crystal & space group & system & functional & mean atomic volume [Å3/atom] & experiment \\
\hline
beta-HgS & F-43m & - & rVV10 & 27.4 & volume = 25.05 Å³/atom (diffraction) \\
Co & Fm-3m & - & r2SCAN & 10.9 & volume = 11.13 Å³/atom (291 K, diffraction) \\
Cd$_4$Zn$_2$Se$_3$Te$_3$ & Cm, monoclinic & -1.2% strain applied along the [010] axis & PET-OMAD-S+D3(BJ) (machine-learned potential) & 27.9 & - \\
ordered Sr$_{0.75}$Ca$_{0.25}$Se & Cmmm, orthorhombic & (001) plane strained biaxially by -0.8% & PBE & 29.8 & - \\
CdZn3O4 & P3m1 & - & MACE-MPA-0 (machine-learned potential) & 13.5 & - \\
zinc-blende GaN & F-43m, cubic & +1.5% strain applied along the [111] axis & MACE-MPA-0+D3(BJ) (machine-learned potential) & 11.5 & unstrained GaN (P63mc): volume = 11.52 Å³/atom (diffraction) \\
Sc$_2$InN$_3$ & C2/m, monoclinic & ordered C2/m structure with 44% unlike-atom pairs & LDA & 11.4 & - \\
CdFe2O4 & I41/amd & -2% biaxial strain in the (001) plane & PBEsol & 11.4 & - \\
InGa5As3Sb3 & Cm & - & PBEsol & 26.5 & - \\
Cu$_2$SeP & R-3m, rhombohedral & - & MACE-MPA-0 (machine-learned potential) & 15.8 & - \\
Ga$_2$PN & P-4m2, tetragonal & pressure: 2 GPa & PBE & 15.7 & - \\
La$_4$Zr$_3$O$_{12}$ & R-3, rhombohedral & (0001) plane strained biaxially by +0.5% & PBEsol & 13.6 & - \\
ordered Sn$_{0.5}$Ge$_{0.5}$ & P6$_3$mc, hexagonal & +2.4% strain applied along the [0001] axis & LDA & 27.7 & - \\
IrPt$_2$NiSi$_4$ & Pm, monoclinic & (010) plane strained biaxially by +1% & PBEsol & 14.0 & - \\
AgCrSe$_2$ & R3m, rhombohedral & (11-20) plane strained biaxially by +1.5% & PBE & 21.8 & unstrained AgCrSe2 (R3m): volume = 20.66 Å³/atom (4 K, diffraction) \\
Li$_3$FeN$_2$ & Ibam, orthorhombic & pressure: 8 GPa & PBEsol & 8.1 & - \\
ReS₂Se₂V & P-6m2 & - & rev-vdW-DF2 & 18.9 & - \\
Li$_2$SnN$_2$ & P-3m1, trigonal & +0.5% strain applied along the [0001] axis & PBE+D3 & 10.4 & - \\
ordered In$_{1.5}$Al$_{0.5}$O$_3$ & R3, rhombohedral & ordered R3 structure with 50% unlike-atom pairs & PBEsol & 11.6 & - \\
Mg$_4$GaSb & R-3m, rhombohedral & - & PBEsol & 23.9 & - \\
CdZn4O5 & Cm & - & PBEsol & 12.6 & - \\
YAgO2 & P63/mmc & +2.4% biaxial strain in the (0001) plane & PBE & 17.4 & - \\
Li2AuGe & F-43m & - & AM05 & 14.7 & volume = 14.68 Å³/atom (diffraction) \\
Ba2BiTaO6 & R-3 & +1% biaxial strain in the (0001) plane & revTPSS & 16.1 & - \\